Crystal; Space group; System; Functional; Remark; Result; experimental value
Cs₂ZnSn₃Se₈; P2₁2₁2₁; on the r2SCAN+rVV10 structure; PBEsol-1/2; -; calculated minimum direct energy gap 1.87 eV; band gap 2.12 eV (orthorhombic)
tetragonal BiOCl; P4/nmm; -; DFT-HSE06; the highest polar mode's; ωTO(Γ) 508 cm^-1; -
Rh₂TiSn; I4/mmm; -; HSE06, corrected for spin-orbit coupling; -; ΔEf -1.0 eV/atom; -
V; Im-3m; -; revPBE; -; "longitudinal sound speed 6.02 km/s; shear wave velocity 2.41 km/s; θD 335 K"; longitudinal speed of sound 6 km/s (polycrystal, 293 K), transverse speed of sound 2.78 km/s (polycrystal, 295 K, ultrasonic interferometry), Debye temperature 390 K
CsSmCdSe₃; Cmcm; on the r2SCAN+rVV10 structure; B3LYP; 4f levels left out; calculated bandgap energy 3.4 eV; band gap 2.45 eV (single crystal, (001) face)
MnGa₄; Im3̄m; -; r2SCAN+D3; -; volume 17 A^3/atom; -
Tl₂Hg₃Te₄; C2/c; -; LAK; -; calculated minimum direct energy gap 1.40 eV; optical gap 0.9 eV (at an unstated temperature)
barium orthovanadate; R3̄m; -; B3LYP; the highest of several in any direction; LO(Γ) frequency 940 cm^-1; -
tetraboron carbide; Cm; -; DFT-r2SCAN; -; E_coh 6.58 eV/atom; B4C (rhombohedral, R-3m): cohesive energy 6.36 eV per atom (atomization energy from thermochemical data at 298 K)
hcp osmium; -; -; DFT-PBE; -; bulk modulus B0 400 GPa; bulk modulus 373 GPa (hcp)
tetragonal spinel lithium zinc niobate; -; -; DFT-r2SCAN; -; "a-axis lattice constant 6.075 Å; unit-cell edge length c 8.356 Å"; a = 6.08, c = 8.399 Å (diffraction)
α-disodium tetraborate; -; -; vdW-DF2; -; ΔEf -2.6 eV/atom; formation enthalpy -786.6 kcal/mol (298 K, crystalline)
alpha-lithium iodate; -; -; BLYP; -; "a-axis lattice constant 5.622 Å; unit-cell edge length c 5.454 Å"; a = 5.48, c = 5.17 Å (E2_3)
NaBa₂Cu₃S₅; C2/m; on the r2SCAN structure; HISS; -; calculated bandgap energy 2.0 eV; -
AlVTe2O8; P21/c; -; B3LYP; -; "a-axis lattice constant 8.473 Å; b lattice parameter 4.881 Å; unit-cell edge length c 17.882 Å; interaxial angle β 112.05 degrees"; a = 7.935 Å (298 K, X-ray diffraction, on the paper's own axes)
KBOC; R3m; -; revTPSS; -; calculated minimum direct energy gap 5.77 eV; -
half-Heusler TiPtSn; -; -; HSE06+D3; -; calculated minimum direct energy gap 2.32 eV; -
brucite Mg(OH)2; P-3m1; -; DFT-PBEsol; -; "a-axis lattice constant 3.151 Å; unit-cell edge length c 4.579 Å"; a = 3.147, c = 4.769 Å (brucite, 299 K, X-ray diffraction)
C15 HfCo₂; -; -; rev-vdW-DF2; -; total magnetic moment per atom 0.2 μB per atom; -
CaCu5-type LaNi5; P6/mmm; -; r2SCAN+rVV10; -; total magnetic moment per atom 0.3 μB per atom; -
dipotassium trimolybdate; C2/c; -; PBE0; of the electrons alone, at long wavelengths; "index of refraction 1.69; Δn 0.0756"; -
corundum-type Mg₄Nb₂O₉; -; -; DFT-PBE; -; "a-axis lattice constant 5.206 Å; unit-cell edge length c 14.149 Å"; a = 5.161, c = 14.028 Å (diffraction)
forsterite (Mg2SiO4); Pnma; on the r2SCAN structure; CAM-B3LYP; -; calculated bandgap energy 10.0 eV; band gap 8.7 eV (forsterite, 300 K, normal-incidence specular reflectance)
cubic Laves phase LaRu₂; -; -; LAK; -; "spin contribution to the La magnetic moment 0.26 μB; spin contribution to the Ru magnetic moment 1.39 μB"; -